Computed values

In the lab, unstrained GaAs (F-43m) shows a highest zone-centre phonon of 269 cm⁻¹ (far-infrared ellipsometry). With MACE-MPA-0 (machine-learned potential), we obtain for GaAs ([110], [001] shear strain component = +4.5%) (remark: without LO-TO splitting) a highest-frequency Γ mode without LO–TO splitting of 251 cm⁻¹.

With PBE+D3(BJ), we obtain for AsPSe3 (#12) (remark: without LO-TO splitting) a highest-frequency Γ mode without LO–TO splitting of 334 cm⁻¹.